Simulation summary

OSb2Sr4 [I4mm] ((001)-plane biaxial strain: -1.2%) was studied in r²SCAN+D3(BJ)-ATM, where its calculated band gap equals 1.35 eV.
Within r²SCAN+rVV10, InS6Sb2Sc [R3m] ((0001)-plane biaxial strain: +1.5%) is found to have a lattice constant a of 3.877 Å, a lattice constant c of 54.32 Å, a density of 4.196 g/cm³, a mean distance to the nearest neighbour of 2.636 Å, a shortest distance from Sc to its first shell of neighbours of 2.504 Å and a longest distance from Sc to its first shell of neighbours of 2.789 Å.
gold bismuth arsenide (AuBiAs) [P3m1] was studied in SevenNet-l3i5 (machine-learned potential), where its lowest optical phonon at the zone centre (negative if imaginary) equals 32.09 cm⁻¹.
Au2CaGeSe2Te2 [C2] was studied in DFT (PBEsol), where its mean electron effective mass equals 0.24 electron masses.
silver cadmium aluminum sulfide (AgCd2AlS4) [I-42m] was studied in HSE06 hybrid DFT (remark: doubtful), where its hole mass (harmonic mean over directions) equals 1.260 m_e.
Within DFT (PBEsol), the Ti-W-Cu compound Ti2WCu [P4/mmm] (remark: without LO-TO splitting) is found to have a highest zone-center phonon frequency of 297 cm⁻¹.
AsIn5P3Sb [Cm] ((001)-plane biaxial strain: +2.25%) was studied in DFT (PBEsol), where its energy relative to the unstrained cell equals 7.873 meV/atom and its mean in-plane stress, positive in tension equals 1.993 GPa.
TiSi5C6 [P3m1] was studied in r²SCAN+D3(BJ)-ATM, where its calculated smallest direct gap equals 1.737 eV.
Within r²SCAN+rVV10, MoSe3Te3Zr2 [P3m1] is found to have a bulk modulus of 33 GPa.
Within r2SCAN meta-GGA, the Au-Cu compound Au5Cu3 [P4/mmm] is found to have a volume of 15.3 Å³ per atom.
Cs3O2S2Ta [Imm2] was studied in PBEsol+U, where its mean electron effective mass equals 0.53 electron masses.
the Ti-Rh-Ni-Al compound TiRhNiAl [F-43m] was studied in r2SCAN meta-GGA, where its volume equals 13.4 Å³ per atom.
Within DFT (PBEsol), tin carbide (Sn5C3) [R3m] is found to have a density of states within about 0.2 eV of the Fermi level of 0.211 states/eV per atom.
gadolinium cesium sodium sulfide (Gd3CsNa2S6) [C2/m] was studied in r2SCAN meta-GGA, where its net magnetic moment equals 1.75 μB per atom.
Within DFT (PBEsol), anatase O2Ti [I41/amd] (shear strain of +1.5% between the [100] and [001] directions) (remark: without LO-TO splitting) is found to have a highest zone-center phonon frequency of 619 cm⁻¹. As measured, unstrained O2Ti (anatase, I41/amd) has a highest zone-centre phonon of 639 cm⁻¹ (powder, Raman).
Pb8S3SeTe4 [R-3m] was studied in r²SCANh, where its calculated band gap equals 1.23 eV.